{"formula": "1T-HfS₂", "xc": "rev-vdW-DF2", "mean lattice thermal conductivity at 300 K [W/(m K)]": 12.45, "lattice thermal conductivity across the c axis at 300 K [W/(m K)]": 17.03, "lattice thermal conductivity along the c axis at 300 K [W/(m K)]": 3.273, "mean lattice thermal conductivity at 300 K with a single isotope of each element [W/(m K)]": 12.53}
{"formula": "AlNb2Mo2W", "sg": "Cm", "xc": "PET-MAD-S 1.6 (machine-learned potential)", "transverse speed of sound in a polycrystal [km/s]": 2.573, "elastic Debye temperature [K]": 339.1}
{"formula": "ordered Sr₀.₅Ca₀.₅TiO₃", "sg": "#44", "xc": "DFT (LDA)", "volume [Å³/atom]": 11.2}
{"formula": "NiCoTe₂O₂", "sg": "#99", "xc": "PBEsol+SOC", "density of states within about 0.2 eV of the Fermi level [states/eV per atom]": 0.661, "largest spin moment on one atom [μB]": 0.458, "largest orbital moment on one atom, in size [μB]": 0.069}
{"formula": "PtSrGe₃", "sg": "#42", "xc": "HSEsol", "density of states within about 0.4 eV of the Fermi level [states/eV per atom]": 0.267}
{"formula": "Pd₃Ba₂P", "sg": "#25", "xc": "PET-OMat-S (machine-learned potential)", "bulk modulus [GPa]": 53}
{"formula": "PdZr₂Sb₃", "sg": "#115", "case": "(001) plane strained biaxially by +1.5%", "xc": "DFT-r2SCAN", "density of states within about 0.2 eV of the Fermi level [states/eV per atom]": 0.482, "energy relative to the unstrained cell [meV/atom]": 5.505, "mean in-plane stress, positive in tension [GPa]": 2.588}
{"formula": "CdBa₃O₄", "sg": "#65", "xc": "SOGGA", "lowest optical phonon at the zone centre (negative if imaginary) [cm⁻¹]": -120.6, "mean electronic relative permittivity": 4.880, "long-wavelength refractive index (mean over directions)": 2.209}
{"formula": "SrZrSi2O7", "sg": "C2", "case": "-1% biaxial strain in the (001) plane", "xc": "DFT-r2SCAN", "longest distance from Zr to its first shell of neighbours [Å]": 2.168, "strain normal to the (001) plane [%]": 1.034}
{"formula": "Al₂Mg₂S₃Te₂", "sg": "#164", "case": "under biaxial strain of -2.4% in the (0001) plane, other dimensions fixed", "xc": "MACE-MPA-0+D3(BJ) (machine-learned potential)", "energy relative to the unstrained cell [meV/atom]": 10.99, "mean in-plane stress, positive in tension [GPa]": -3.244}
{"formula": "PtO₂", "sg": "#186", "xc": "r²SCAN+D3(BJ)", "remark": "doubtful", "lattice thermal conductivity along the c axis at 300 K [W/(m K)]": 3.947}
{"formula": "VCuRh₂", "sg": "#225", "case": "cell parameters taken from Rh₂CuPb", "xc": "DFT-PBEsol", "mean Fermi velocity [10⁵ m/s]": 2.134}
{"formula": "ordered Mg₀.₅Hg₀.₅S", "sg": "#156", "xc": "DFT-r2SCAN", "computed band gap [eV]": 0.94}
{"formula": "MoTi₅", "sg": "#123", "xc": "r²SCAN+SOC", "volume [Å³/atom]": 16.9}
{"formula": "AlGaBP₃", "sg": "#20", "xc": "DFT-PBEsol", "energy of formation [eV/atom]": -0.36}
{"formula": "K2Li2Cd2Se3S", "sg": "C2", "xc": "PET-MAD-S 1.6 (machine-learned potential)", "shear modulus (Hill average) [GPa]": 7.45, "Young's modulus (Hill average) [GPa]": 20.23, "Poisson's ratio (Hill average)": 0.357, "longitudinal speed of sound in a polycrystal [km/s]": 2.953, "transverse speed of sound in a polycrystal [km/s]": 1.393, "elastic Debye temperature [K]": 158.9}
{"formula": "InIrHfMg", "sg": "#216", "xc": "PET-OMAD-S (machine-learned potential)", "remark": "without LO-TO splitting", "top optical phonon [cm-1]": 285}
{"formula": "YSc₃O₆", "sg": "#156", "xc": "DFT-PBEsol", "lowest optical phonon at the zone centre (negative if imaginary) [cm⁻¹]": 95.29}
{"formula": "PbPO₂Br", "sg": "#107", "xc": "PET-OMAD-S (machine-learned potential)", "volume [Å³/atom]": 17.0}
{"formula": "InZnPtBa", "sg": "#160", "case": "uniaxial [0001] strain of +0.75%", "xc": "r²SCAN+SOC", "volume [Å³/atom]": 26.7}
{"formula": "LaYPtRh", "sg": "Amm2", "xc": "AM05", "density of states within about 0.2 eV of the Fermi level [states/eV per atom]": 0.529, "mean Fermi velocity [10⁵ m/s]": 4.926}
{"formula": "K", "sg": "#229", "case": "(001) plane strained biaxially by +1%", "xc": "HISS", "computed band gap [eV]": 0.00, "lab value": "unstrained K (Im-3m): band gap 0 eV (a metal, no gap)"}
{"formula": "Bi₃AuCu₂Sr₆", "sg": "#71", "case": "cell parameters taken from Ca₆Cu₂AuBi₃", "xc": "DFT-HSE06", "computed smallest direct gap [eV]": 0.514}
{"formula": "RuIr4", "sg": "R-3m", "xc": "DFT-PBEsol", "elastic constant C33 [GPa]": 754.1, "elastic constant C44 [GPa]": 220.7, "Poisson's ratio (Hill average)": 0.235, "longitudinal speed of sound in a polycrystal [km/s]": 5.831, "transverse speed of sound in a polycrystal [km/s]": 3.430, "elastic Debye temperature [K]": 470.6}
{"formula": "W₃TiTa", "sg": "#107", "xc": "DFT-PBEsol", "computed band gap [eV]": 0.00}
{"formula": "Hg2Zn3STe4", "sg": "R3m", "xc": "DFT-HSE06", "volume [Å³/atom]": 29.6}
{"formula": "CuSiP2", "sg": "I-42d", "xc": "MN15-L", "density of states within about 0.2 eV of the Fermi level [states/eV per atom]": 0.565}
{"formula": "Bi₂TmO₄Br", "sg": "#123", "case": "(001) plane strained biaxially by -0.75%", "xc": "DFT-PBEsol", "lattice constant a [Å]": 3.816, "lattice constant c [Å]": 9.159, "density [g/cm³]": 9.097, "mean distance to the nearest neighbour [Å]": 2.385, "shortest distance from O to its first shell of neighbours [Å]": 2.221, "longest distance from O to its first shell of neighbours [Å]": 2.345, "lab value": "unstrained Bi2TmO4Br (P4/mmm): a = 3.853, c = 9.137 Å (diffraction)"}
{"formula": "CaO", "sg": "#194", "case": "(0001) plane strained biaxially by +0.75%", "xc": "r²SCAN+D4", "volume [Å³/atom]": 13.8, "lab value": "unstrained CaO (Fm-3m): volume 13.92 Å³/atom (300 K, diffraction)"}
{"formula": "Hf2RuZn", "sg": "Fm-3m", "xc": "DFT (LDA)", "energy of formation [eV/atom]": -0.38}
{"formula": "PtTiO₄", "sg": "#109", "xc": "DFT-PBEsol", "bulk modulus [GPa]": 244}
{"formula": "ordered CsZnAs₀.₇₅P₀.₂₅", "sg": "#44", "xc": "MACE-MPA-0 (machine-learned potential)", "bulk modulus [GPa]": 28}